We ran revPBE+D3 on rock-salt EuS and found that its unit-cell parameter a is 5.747 Å. Experiment gives it a = 5.968 Å.
When AgTe [Pnma] (on the r2SCAN structure) is calculated with DD-r2SCANH, the calculated smallest valence-to-conduction band separation at the same k-point is 0.77 eV. When AgTe (Pnma) is measured, the band gap is 0.73 eV (orthorhombic).
We ran r2SCAN on Li2SO4·H2O [P21] (on the r2SCAN+rVV10 structure) (remark: of the electrons alone, at long wavelengths) and found that its refraction index is 1.49 and its double refraction is 0.0344. Experiment gives Li2SO4·H2O (P21) a refractive index of 1.477 (powder, at 589 nm, middle principal value, grain immersion in white light) and a size of the birefringence of 0.024 (single crystal, at 1064 nm).
We ran BLYP on Mn₃Ta₂O₈ [I4₁/a] and found that its unit-cell parameter a is 11.593 Å and its cell parameter along the c axis is 9.916 Å. In the lab, it shows a = 11.273 Å (tetragonal anion-deficient fluorite-related, 300 K, powder neutron diffraction).
We ran BLYP on MgNb2O6 [Pbcn] and found that its unit-cell parameter a is 14.415 Å, its unit-cell parameter b is 5.853 Å and its cell parameter along the c axis is 5.117 Å. As measured, it has a = 14.188, b = 5.7, c = 5.033 Å (diffraction, on the paper's own axes).
When NaNO2 [Imm2] is calculated with rVV10, the B0 is 32 GPa. As measured, NaNO2 (Imm2) has a bulk modulus of 21.9 GPa (single crystal, diamond-anvil single-crystal XRD).
We ran HSE06 on α-Rh₂O₃ and found that its calculated Eg is 2.6 eV. Experiment gives it a band gap of 1.4 eV (I).
We ran r2SCAN on cristobalite-type BPO₄ and found that its atomization energy per atom is 5.94 eV per atom.
When CdIn2S4 [Fd-3m] is calculated with optB86b-vdW, the cell volume per atom is 23 A^3/atom. Experimentally, CdIn2S4 (Fd-3m) has a volume of 22.48 Å³/atom (diffraction).
When Ca₂N [R-3m] is calculated with BEEF-vdW, the cell volume per atom is 24 A^3/atom. Measurements on it find a volume of 24.02 Å³/atom (298 K, diffraction).
When orthorhombic PbBr₂ is calculated with PBEsol, the unit-cell parameter a is 7.954 Å and the cell parameter along the c axis is 9.613 Å. Experiment gives PbBr2 (Pnma) a = 8.068, b = 4.767, c = 9.466 Å (on the paper's own axes).
When α-CoI₂ is calculated with r2SCAN, the unit-cell parameter a is 4.044 Å and the cell parameter along the c axis is 6.913 Å. Experiment gives it a = 3.968, c = 6.663 Å (CdI2 type).
When celestine (SrSO₄) [Pnma] is calculated with r2SCAN0, the high-frequency dielectric constant ε∞ is 2.55.
When InBr [Cmcm] is calculated with HSE06+D3, the static dielectric constant ε0 is 37. Experimentally, it has a static permittivity of 34.7.
When rutile TiO₂ is calculated with r2SCAN, the cell volume per atom is 10 A^3/atom. In experiments on it, the volume is 10.41 Å³/atom (diffraction).
We ran HSEsol on EuOs₄Sb₁₂ [Im-3] and found that its unit-cell parameter a is 9.247 Å. In the lab, it shows a = 9.319 Å (X-ray diffraction).